Simulation summary

We ran DFT (r2SCAN) on Ga2BeO4 in R-3 and found that its formation energy per atom is -2.3 eV atom⁻¹.
We ran DFT (r2SCAN) on CaSr2F6 in I4/mmm and found that its formation energy per atom is -4.2 eV atom⁻¹.
When PdSi2 in Fm-3m is calculated with DFT (r2SCAN), the formation energy per atom is -0.1 eV atom⁻¹.
When Cu2CaO4 in Ibam is calculated with DFT (r2SCAN), the formation energy per atom is -1.4 eV atom⁻¹.
When K24Mg3InI32 in Fm-3m is calculated with r2SCAN+rVV10, the formation energy per atom is -1.5 eV atom⁻¹.
We ran DFT (r2SCAN) on BeBaGeO4 in P31c and found that its formation energy per atom is -2.6 eV atom⁻¹.
We ran DFT (r2SCAN) on L12 YPt3 in Pm-3m and found that its formation energy per atom is -1.1 eV atom⁻¹. Experiment gives YPt3 (Pm-3m) a formation enthalpy of -348 kJ/mol, or -0.901 eV per atom (give or take 0.021, by direct synthesis calorimetry).
We ran hybrid DFT (HSE06) on CuV2O6 in P21/c and found that its formation energy per atom is -2.0 eV atom⁻¹.
When Cr3Sb5O16 in C2/c is calculated with r2SCAN+U, the formation energy per atom is -1.9 eV atom⁻¹.
When LiMg2NiO4 in C2/m is calculated with r2SCAN+U, the formation energy per atom is -2.3 eV atom⁻¹.
We ran DFT (r2SCAN) on PtNi5O8 in P4332 and found that its formation energy per atom is -1.0 eV atom⁻¹.
We ran DFT (r2SCAN) on Pt3Ni in R-3m and found that its formation energy per atom is -0.1 eV atom⁻¹.
When RhNa2N in Immm is calculated with DFT (r2SCAN), the formation energy per atom is -0.2 eV atom⁻¹.
When UPb2O5 in P21/c is calculated with HSE06+D3, the formation energy per atom is -2.2 eV atom⁻¹.
We ran r2SCAN+rVV10 on NbCuSe2 in P63mc and found that its formation energy per atom is -0.7 eV atom⁻¹.
When CdNi4Fe in F-43m is calculated with DFT (r2SCAN), the formation energy per atom is 0.1 eV atom⁻¹.
We ran DFT (r2SCAN) on Sn3SiO12P2 in P212121 and found that its formation energy per atom is -2.2 eV atom⁻¹.
When Bi3Na2RbTe3S3 in C2/m is calculated with r2SCAN+rVV10, the formation energy per atom is -0.7 eV atom⁻¹.
When Mg5Hf3N2 in P-3m1 is calculated with DFT (r2SCAN), the formation energy per atom is -0.7 eV atom⁻¹.
When Mo2Pd in C2/m is calculated with DFT (r2SCAN), the formation energy per atom is 0.0 eV atom⁻¹.
We ran r2SCAN+U+rVV10 on Cr5Si2O12 in P-1 and found that its formation energy per atom is -2.5 eV atom⁻¹.
We ran r2SCAN+rVV10 on HgOS in Ama2 and found that its formation energy per atom is -0.8 eV atom⁻¹.
When Au4Ta3 in I4/mmm is calculated with DFT (r2SCAN), the formation energy per atom is -0.1 eV atom⁻¹.
When Al2Hg3C in P63/mmc is calculated with DFT (r2SCAN), the formation energy per atom is 0.0 eV atom⁻¹.